{"compound": "C4H12Br4FeAs", "space_group": "No. 216", "method": "G0W0+BSE", "binding energy of the lowest direct exciton [eV]": 2.392, "energy of the lowest bright exciton [eV]": 3.459, "refractive index at 589 nm with excitons": 1.646}
{"compound": "Ti2WS6", "space_group": "No. 187", "method": "BEEF-vdW", "density of states within about 0.2 eV of the Fermi level [states/eV per atom]": 0.357}
{"compound": "WIn2O6", "space_group": "No. 121", "method": "LAK", "volume [Å³ per atom]": 13}
{"compound": "NbBSe", "space_group": "R-3m", "method": "PBEsol+DMFT", "largest lasting moment of a d shell in the paramagnet [μB]": 0.030, "largest instantaneous moment of a d shell [μB]": 1.681, "mass enhancement of the quasiparticles": 1.057}
{"compound": "Pt5TiP", "space_group": "No. 123", "system": "(001)-plane biaxial strain: +3%, cell clamped out of plane", "method": "LDA", "density of states within about 0.2 eV of the Fermi level [states/eV per atom]": 0.681}
{"compound": "GaInCo4Y4", "space_group": "No. 5", "system": "ferromagnetic order", "method": "r²SCAN", "magnetic moment [μB per atom]": 0.2}
{"compound": "Sn2ZnRh4Fe", "space_group": "No. 123", "method": "HSE", "remark": "not the ground state", "magnetic moment [μB per atom]": 0.5}
{"compound": "ZrNi2In5", "space_group": "I4/mmm", "system": "+0.5% biaxial strain in the (001) plane", "method": "r²SCAN", "lattice constant a [Å]": 4.363, "lattice constant c [Å]": 15.83, "density [g/cm³]": 8.627, "mean distance to the nearest neighbour [Å]": 2.737, "shortest distance from In to its first shell of neighbours [Å]": 2.621, "longest distance from In to its first shell of neighbours [Å]": 3.212}
{"compound": "Rh2PbS6", "space_group": "No. 162", "method": "HSE", "formation energy [eV per atom]": -0.3}
{"compound": "Hf5Co", "space_group": "Cmmm", "method": "PET-OMat-S (machine-learned potential)", "lowest optical phonon at the zone centre (negative if imaginary) [cm⁻¹]": -61.19}
{"compound": "AlGa2As2P", "space_group": "No. 156", "method": "GAM", "remark": "doubtful", "static dielectric constant": 13}
{"compound": "Ga2Al3MnY3", "space_group": "No. 189", "system": "with the lattice vectors of Y3MnAl3Si2", "method": "MS2", "density of states within about 0.2 eV of the Fermi level [states/eV per atom]": 0.397, "spin polarisation near the Fermi level [%]": -41.79, "largest spin moment on one atom [μB]": 2.862}
{"compound": "Sr6AgIn", "space_group": "I4/mmm", "system": "-1.5% uniaxial strain along [110]", "method": "r²SCAN", "density of states within about 0.2 eV of the Fermi level [states/eV per atom]": 0.967, "energy relative to the unstrained cell [meV/atom]": 0.794, "uniaxial stress, positive in tension [GPa]": -0.352}
{"compound": "Cu4I3Cl", "space_group": "P-43m", "method": "r²SCAN", "theoretical band gap [eV]": 1.4}
{"compound": "CoPtSi2", "space_group": "Pmc21", "method": "HISS", "bulk modulus [GPa]": 225}
{"compound": "InBaP", "space_group": "No. 194", "method": "optPBE-vdW", "density of states within about 0.2 eV of the Fermi level [states/eV per atom]": 0.552}
{"compound": "Ba4SrPbN2Bi2", "space_group": "No. 65", "method": "SOGGA", "shear modulus (Hill average) [GPa]": 23.30, "Young's modulus (Hill average) [GPa]": 59.33, "Poisson's ratio (Hill average)": 0.273, "longitudinal speed of sound in a polycrystal [km/s]": 3.254, "transverse speed of sound in a polycrystal [km/s]": 1.817, "elastic Debye temperature [K]": 193.1}
{"compound": "SnMn3", "space_group": "No. 225", "system": "-4.5% axial strain along [001] at fixed cross-section", "method": "PBEsol+DMFT", "remark": "not the ground state", "theoretical band gap [eV]": 0.0, "measured": "unstrained SnMn3 (P63/mmc): band gap 0 eV (a metal, no gap)"}
{"compound": "MnCrAs2", "space_group": "No. 31", "system": "(100)-plane biaxial strain: +1%, cell clamped out of plane", "method": "GGA-PBEsol", "density of states within about 0.2 eV of the Fermi level [states/eV per atom]": 0.500, "spin polarisation near the Fermi level [%]": -35.68, "largest spin moment on one atom [μB]": 2.154, "energy relative to the unstrained cell [meV/atom]": 3.265, "mean in-plane stress, positive in tension [GPa]": 3.751}
{"compound": "InHf3C", "space_group": "No. 63", "method": "GGA-PBEsol", "volume [Å³ per atom]": 18}
{"compound": "CrS (chromium(II) sulfide)", "space_group": "No. 194", "system": "biaxially strained by +2.4% in the (0001) plane", "method": "GGA-PBEsol", "volume [Å³ per atom]": 14, "measured": "unstrained CrS (P63/mmc): volume 14.81 Å³/atom (diffraction)"}
{"compound": "C10H9N3", "space_group": "P-1", "method": "DD-RSH-CAM", "theoretical band gap [eV]": 5.2}
{"compound": "Li5Fe2Cr5O12", "space_group": "C2", "method": "PBE+U", "magnetic moment [μB per atom]": 0.0}
{"compound": "PdSrBr6", "space_group": "No. 148", "method": "SevenNet-l3i5 (machine-learned potential)", "remark": "without LO-TO splitting", "highest zone-center phonon [cm⁻¹]": 202}
{"compound": "Zn3Mg3S5Se", "space_group": "No. 1", "method": "HSEsol", "theoretical smallest direct gap [eV]": 3.605}
{"compound": "Zn2HgMgS4", "space_group": "No. 121", "method": "HSE", "lattice constant a [Å]": 5.571, "lattice constant c [Å]": 11.34, "density [g/cm³]": 4.567, "mean distance to the nearest neighbour [Å]": 2.397}
{"compound": "Y2Mg3O6", "space_group": "No. 160", "method": "r²SCAN", "remark": "doubtful", "hole mass (harmonic mean over directions) [m_e]": 4.130}
{"compound": "AlLu4Mg3", "space_group": "No. 123", "system": "biaxially strained by -1.2% in the (001) plane", "method": "EV93", "density of states within about 0.2 eV of the Fermi level [states/eV per atom]": 0.761}
{"compound": "ZnIrF6", "space_group": "R-3", "method": "TM", "magnetic moment [μB per atom]": 0.1}
{"compound": "AlNiCoTa", "space_group": "No. 216", "method": "EAM (force field)", "lowest optical phonon at the zone centre (negative if imaginary) [cm⁻¹]": 181.2}
{"compound": "Cr2Mo3", "space_group": "No. 123", "method": "r²SCAN", "density of states within about 0.2 eV of the Fermi level [states/eV per atom]": 0.559}
{"compound": "Ti2SSe3", "system": "sheet", "method": "r²SCAN", "work function [eV]": 5.5}